| compound | symmetry | case | observed | theory | result |
|---|---|---|---|---|---|
| BaSnZr2O6 | P4/mmm | - | - | vdW-DF-cx | computed band gap 3.08 eV |
| Nb2O3Se | P3m1 | +1.5% equibiaxial strain in (0001) | - | PBE+D3(BJ) | electronic density of states near the Fermi level (within about 0.2 eV) 1.004 states/eV per atom; E_strain 7.812 meV per atom; direction-averaged in-plane stress σip (positive for tension) 5.945 GPa |
| orthorhombic GeTe | - | - | GeTe (rhombohedral, R3m): bulk modulus 38.7 GPa (ceramic, 300 K, derived from ultrasonic sound velocities) | rev-vdW-DF2 | bulk modulus 29 GPa |
| ordered AlAs0.8Sb0.2 | Cm | - | - | MACE-MPA-0 (machine-learned potential) | atomic volume 24.4 Å³ per atom |
| ordered Hf0.25Zr0.75O2 | Cmmm | - | - | hybrid DFT (HSE06) | computed Eg^dir 5.028 eV |
| LuCo4B4 | P42/nmc | - | - | DFT (PBE) | maximum site-projected spin moment 0.000 μB |
| WSeTe | P-6m2 | +1.5% biaxial strain in the (0001) plane, other dimensions held | - | rev-vdW-DF2 | computed Eg^dir 0.344 eV |
| Lu2GaScO6 | P-6m2 | +4.5% uniaxial strain along [1-100] | - | vdW-DF2 | hole effective mass mh* harmonically averaged over directions 1.333 m0 |